DFT results

Within HSEsol, the (0001) surface of 4H-Ge [P63/mmc] (20.0 Å film, hydrogen-capped) is found to have a computed smallest direct gap of 0.564 eV. A (11-20) surface slab of AlInP2 (thickness ≈ 8 Å, indexed as {110} in the underlying cubic cell, As substituted for the outermost P) was studied in HSE03, where its computed smallest direct gap equals 2.235 eV. Within PBE, InYN2 [R-3m] is found to have a computed smallest direct gap of 1.732 eV. As measured, WSSe (alloy, P63/mmc) has an optical gap of 1.77 eV (1 layer, micro-photoluminescence peak). An atomically thin sheet of 2H-WSSe [P63mc] (2L) was studied in HSE06@PBE, where its computed smallest direct gap equals 1.587 eV. As measured, bulk HfO2 (monoclinic, P21/c) has a smallest direct gap of 5.61 eV (powder, 300 K, diffuse reflectance). Within r2SCAN, a (100)-oriented surface of o-HfO2 [Pca21] (7.8 Å thick) (remark: doubtful: the cells may differ in a second way, such as a distortion that only some of them made, so their differences needn't come from the stated change) is found to have a computed smallest direct gap of 4.541 eV. An atomically thin sheet of ZnPbSeTe [R3m] (4L) was studied in HSE06, where its computed smallest direct gap equals 1.042 eV. In experiments on In3Al2P5 (alloy, P63mc), the band gap is 2.23 eV (nanostructure, 300 K, photoluminescence). Within PBE, In3Al2P5 [R3m] is found to have a computed smallest direct gap of 1.414 eV. Pb3MgO4 [I4mm] was studied in HSE06@PBE, where its computed smallest direct gap equals 3.266 eV. When bulk GeO2 (rutile, P42/mnm) is measured, the band gap is 4.6 eV. Within HSE06@PBE, a (001)-oriented surface of GeO2 [P43212] (9.1 Å thick) is found to have a computed smallest direct gap of 3.685 eV. In experiments on GaAlO3 (alloy, R-3c), the band gap is 6.45 eV (film, XPS energy-loss onset). Within HSE06@PBE, the (001) surface of β-GaAlO3 [C2/m] (11.2 Å film) is found to have a computed smallest direct gap of 3.200 eV. Within LDA, ScGaN2 [P3m1] is found to have a computed smallest direct gap of 2.112 eV. Within LDA, a (10-10) surface slab of AlAs (ca. 14 Å thick) is found to have a computed smallest direct gap of 1.583 eV. Experiment gives bulk As2Se3 (phase not stated) a smallest direct gap of 2.2 eV (single crystal, optical absorption and photoconduction). Within PBE+D3(BJ), an atomically thin sheet of As2Se3 [C2/m] (3L) is found to have a computed smallest direct gap of 0.739 eV. Experimentally, bulk CdSe (zincblende, F-43m) has a band gap of 1.7 eV (300 K). A (110)-oriented surface of zinc blende CdSe [F-43m] (10.8 Å thick) was studied in HSE06@PBE, where its computed smallest direct gap equals 2.009 eV. A (11-20)-oriented surface of B4N3P [P3m1] (6.7 Å thick) was studied in LDA, where its computed smallest direct gap equals 1.068 eV. Measurements on bulk WS2 (P63/mmc) find a smallest direct gap of 2.0 eV (300 K, A exciton transition energy, exciton binding not added). An atomically thin sheet of 2H-WS2 [P63/mmc] (3L) was studied in LDA, where its computed smallest direct gap equals 1.806 eV.